## MgZn3O4 (Pm-3m), neutral Mg-on-Zn antisite, 32-atom cell
WC results
calculated largest energy gap near the Fermi level: 1.124 eV
calculated gap between the highest occupied and lowest unoccupied levels: 1.124 eV
observed: Mg0.25Zn0.75O (alloy, wurtzite, P63mc): band gap 3.8 eV (film, 300 K, optical absorption)

## GaAl₅N₆ (No. 157)
PBEsol results
ΔEf: -1.37 eV per atom

## B27 titanium monosilicide
PBE results
cell parameter a: 6.536 Å
b-axis length: 3.644 Å
unit-cell parameter c: 5.008 Å
observed: a = 6.55, b = 3.64, c = 4.99 Å (published cell of synthetic TiSi, on the paper's own axes)

## Ga₃NPAs (No. 156), Se-for-As substitution, 1 out of 4
vdW-DF-cx results
remark: doubtful: it includes the strain energy of another functional's geometry
ΔE_sub: -0.54 eV

## alpha-disodium disulfide(101̄0) surface, t_film = 11.1 Å
PBE results
specific surface energy: 0.43 J m⁻²

## Li₂Sr₂CTe(100) surface (No. 31), t_film = 8.2 Å
HSE06@PBE results
calculated electronic band gap: 0.65 eV

## CaMnCoP2 (I-4m2), neutral Mn vacancy, 25-atom cell
PBEsol results
density of states N(E) averaged over approximately EF ± 0.4 eV: 0.560 states/eV per atom

## δ-AuSn (No. 194), neutral Au-site vacancy, 32-atom supercell, Au-rich conditions
revPBE results
formation energy: 0.59 eV

## rutile GeO2 (P42/mnm), (001) surface, 5.8 Å film
rigid-ion Morse (force field) results
specific surface energy: 1.75 J m⁻²

## CuZn2InSe4 (I-42m), neutral Se vacancy, 32-atom cell
HSE06+D3(BJ)-ATM results
calculated largest energy gap near the Fermi level: 1.722 eV
calculated gap between the highest occupied and lowest unoccupied levels: 1.722 eV

## ε-Ag3Sn (Pmmn), (100) surface, 7.2 Å film
vdW-DF-C09 results
E_vac − EF: 4.43 eV

## GaInO₃ (No. 148)
PBE0@PBE results
calculated electronic band gap: 4.09 eV
observed: GaInO3 (β-Ga2O3 type, C2/m): band gap 3.3 eV (approximate)

## indium monobromide (InBr) (No. 63), Zn-for-In substitution, 1 out of 12
PBE results
cell parameter a: 4.678 Å
b-axis length: 12.44 Å
unit-cell parameter c: 4.486 Å
average nearest-neighbor distance at the 5-coordinate dopant site: 3.029 Å
volumetric strain based on volume per atom: -4.674 %

## CuInTe2 (I-42d), (110) surface, 6.7 Å film
PBEsol+D3 results
electron affinity (EA): 4.48 eV

## Al2Cu (P2/m), (001) surface, 13.1 Å film
PBEsol results
specific surface energy: 1.08 J m⁻²

## Mg₂HgZn₂Te₅(112̄0) surface (No. 160), t_film = 6.8 Å
PBE results
ionization potential: 5.36 eV